First-principles data

optPBE-vdW predicts that orthorhombic Au3Pd (Fmmm, orthorhombic) has a density of states within about 0.4 eV of the Fermi level of 0.339 states/eV per atom.
B1WC predicts that cubic AlN (Fm-3m, cubic) has a theoretical smallest direct gap of 7.230 eV. Measurements on AlN (F-43m) find a smallest direct gap of 5.93 eV (film, spectroscopic ellipsometry).
r2SCAN meta-GGA gives monoclinic NaY2AgSe4 (P2/m, monoclinic) (at 2 GPa) (remark: without LO-TO splitting) a top optical phonon of 226 cm⁻¹.
HSEsol gives trigonal SiC (P3m1, trigonal) (+3% biaxial strain in the (11-20) plane) a volume of 10.7 Å³ per atom. In experiments on unstrained SiC (R3m), the volume is 10.35 Å³/atom (diffraction).
PET-OMat-S (machine-learned potential) gives tetragonal SrPdAl3 (I4mm, tetragonal) (+3.38% shear strain between [001] and [110]) (remark: without LO-TO splitting) a top optical phonon of 292 cm⁻¹.
MACE-MPA-0 (machine-learned potential) predicts that monoclinic MgAgInAl (Cm, monoclinic) has a volume of 21.7 Å³ per atom.
RPA@r2SCAN gives orthorhombic TaAlSn (Imma, orthorhombic) an energy of formation of 0.03 eV per atom.
HSE06 hybrid DFT gives orthorhombic ZnLa2 (Cmcm, orthorhombic) a density of states within about 0.2 eV of the Fermi level of 0.915 states/eV per atom.
DFT-LDA predicts that MgAl2O4 spinel (+2.4% uniaxial strain along [111]) has a theoretical band gap of 5.07 eV.
HISS gives CuBi2ReO6 (C2/m) a theoretical band gap of 2.23 eV.
r2SCAN meta-GGA predicts that cubic TiNiAgAl (F-43m, cubic) (at 8 GPa) has a lowest optical phonon at the zone centre (negative if imaginary) of 126.2 cm⁻¹.
r2SCAN+D3(BJ)-ATM gives tetragonal CuMgZnAlS4 (I-4, tetragonal) a hole mass (harmonic mean over directions) of 1.102 m_e, a highest zone-centre vibration of the computed cell of 434.6 cm⁻¹ and an energy of mixing from CuZn2AlS4 and CuMg2AlS4 in the I-42m structure of 1.533 meV/atom.
AM05 gives rhombohedral Cd3ZnSTe3 (R3m, rhombohedral) (remark: doubtful: it includes the strain energy of another functional's geometry) an energy of formation of -0.41 eV per atom.
GGA-PBEsol gives Ba2Zn3CdO6 (C2) (remark: without LO-TO splitting) a top optical phonon of 585 cm⁻¹.
SCAN gives tetragonal Sc2RhZn (P4/mmm, tetragonal) a density of states within about 0.2 eV of the Fermi level of 0.542 states/eV per atom.
r2SCAN meta-GGA predicts that orthorhombic Y3GaSe2 (Immm, orthorhombic) (-2% biaxial strain in the (001) plane) has a longest distance from Se to its first shell of neighbours of 2.933 Å and a strain normal to the (001) plane of 1.421 %.
HSE06 hybrid DFT gives trigonal MgBe7S5Se3 (P3m1, trigonal) a mean electron mass of 0.50 electron masses.
DFT-LDA gives NaBC (P63/mmc) (remark: doubtful) a static permittivity of 11.7.
B1WC gives trigonal BeS (P-3m1, trigonal) a theoretical smallest direct gap of 5.801 eV.
r2SCAN+D3(BJ)-ATM gives zinc blende BP (-1% uniaxial strain along [110]) a volume of 11.5 Å³ per atom. In the lab, unstrained BP (F-43m) shows a volume of 11.77 Å³/atom (diffraction).
r2SCAN meta-GGA gives Sr2GeSe3 (P-3m1) a theoretical smallest direct gap of 1.832 eV.
r2SCAN meta-GGA predicts that orthorhombic Ti3Ga (Cmcm, orthorhombic) (on the lattice of Ti3Si) has an electron-phonon coupling constant λ of 0.274 and an electrons' mean free path at 300 K of 4.745 nm.
r2SCAN+SOC predicts that tetragonal BaY2Ag3 (P4/mmm, tetragonal) has an energy of formation of -0.29 eV per atom.
WC predicts that In2AlP2As (I-4m2) (+1.6% biaxial strain in the (001) plane) has a theoretical smallest direct gap of 0.734 eV.